Calculated properties

formula & space group & case & functional & remark & result & experiment \\
\hline
ordered HgSe$_{0.8}$Te$_{0.2}$ & I$\bar{4}$m2 & (100)-oriented surface, 6.6 Å thick & DFT-PBEsol & - & mean distance to the nearest neighbour 2.635 Å; distance between the film's outermost nuclei 5.008 Å; shortest distance between two atoms 2.603 Å & - \\
MnCoNi2 & Pmmm & (110) surface, 7.9 Å film & DFT (LDA) & not the ground state & mean distance to the nearest neighbour 2.337 Å; distance between the film's outermost nuclei 6.071 Å; shortest distance between two atoms 2.159 Å & - \\
Ta$_{2}$Nb$_{4}$C$_{3}$ (tantalum niobium carbide) & Cm & Sn$_\text{Ta}$ defect (site 2 of 2), 1 out of 6 & PET-OMat-S (machine-learned potential) & - & substitution energy 2.93 eV & - \\
Ge$_{2}$BiSb$_{3}$Te$_{8}$ & Pm & - & DFT (r2SCAN) & - & formation energy 0.03 eV/atom & - \\
Mg$_{2}$ZnO$_{3}$ (magnesium zinc oxide) & I4/mmm & (001)-oriented surface, 12.7 Å thick & DFT-PBEsol & - & mean distance to the nearest neighbour 2.099 Å; distance between the film's outermost nuclei 10.65 Å; shortest distance between two atoms 2.073 Å & - \\
Sn$_{3}$S$_{5}$Se & P3m1 & - & SevenNet-l3i5+D3(BJ) (machine-learned potential) & - & bulk modulus 35 GPa & - \\
calcite-type ScBO$_{3}$ & R$\bar{3}$c & N$_\text{O}$ defect, 16.7% N-doped & TPSS & - & net spin moment of the cell 1 μB; largest spin moment on one atom 0.417 μB & - \\
BaSrTiSnO6 & I-4 & - & rigid-ion Morse (force field) & doubtful & bulk modulus 160 GPa & - \\
Fe$_{2}$PtPd intermetallic & I4/mmm & - & DFT-PBEsol & - & lattice constant a 3.790 Å; lattice constant c 7.399 Å; density 12.91 g/cm³; mean distance to the nearest neighbour 2.648 Å; shortest distance between two atoms 2.648 Å & - \\
VCoCu intermetallic & I4mm & - & DFT (LDA) & - & calculated band gap 0.00 eV & - \\
Zn4SSe2Te & P3m1 & (11-20) surface, 6.1 Å film & DFT-PBE & - & electron affinity 3.61 eV & - \\
In$_{3}$AsSb$_{2}$ & P3m1 & (11$\bar{2}$0)-oriented surface, 4.5 Å thick & revPBE & - & calculated band gap 1.32 eV & - \\
ordered Hf$_{1.5}$Ti$_{0.5}$MoN$_{3}$ & P$\bar{6}$2m & - & PET-MAD-S 1.6 (machine-learned potential) & - & volume 10.5 Å³/atom & - \\
Sc$_{2}$SeTe$_{2}$ & - & 2D slab & DFT-PBE & doubtful & electron affinity 4.83 eV & - \\
ordered Hf$_{0.75}$Ti$_{0.25}$O$_{2}$ & I$\bar{4}$2m & V$_\text{Hf}^{0}$ defect (8-fold site), 24 atoms per supercell & DFT-PBEsol & doubtful: the moment doesn't fit the electron count, so bands are partly filled on this k-mesh & net spin moment of the cell 2.749 μB; largest spin moment on one atom 0.452 μB & - \\
MoSBr & F$\bar{4}$3m & V$_\text{Br}^{0}$ defect, 24 atoms per supercell & DFT-PBE & doubtful: the moment doesn't fit the electron count, so bands are partly filled on this k-mesh & net spin moment of the cell 0.665 μB; largest spin moment on one atom 0.162 μB & - \\
Lu2Si2O7 & C2/m & (110) surface, 5.3 Å film & DFT (r2SCAN) & - & electron affinity 2.61 eV & - \\
YScSi2O7 & C2 & neutral O vacancy (site 2 of 4), 33-atom cell, from the pure elements & WC & doubtful: it includes the strain energy of another functional's geometry & formation energy 6.16 eV & - \\
CoNiH₂ & P4/mmm & - & vdW-DF-cx & - & magnetic moment 0.28 μB/atom & - \\
BiSI & Pnma & (010) surface, 6.2 Å film & HSE06@PBE & - & calculated smallest direct gap 2.403 eV & bulk BiSI (Pnma): smallest direct gap 1.63 eV (room-temperature photoluminescence peak) \\
Zr$_{3}$SnO$_{4}$F$_{6}$ & Fm$\bar{3}$m & - & HSE06@PBE & - & calculated band gap 3.44 eV & - \\
CrFeO$_{3}$ (chromium iron oxide) & R32 & Mn$_\text{Cr}$ defect, 1 out of 8 & PW91+U & - & net spin moment of the cell 1 μB; largest spin moment on one atom 4.272 μB & - \\
rutile GeO2 & P42/mnm & neutral Ge vacancy, 24-atom cell & DFT (LDA) & - & mean outward shift of the defect site's first shell of neighbours 0.067 Å; largest shift of a host atom 0.089 Å & - \\
ordered In$_{0.5}$Ga$_{0.5}$Sb & P3m1 & (11$\bar{2}$0)-oriented surface, 8.9 Å thick & DFT-PBEsol & - & ionization potential 4.78 eV & - \\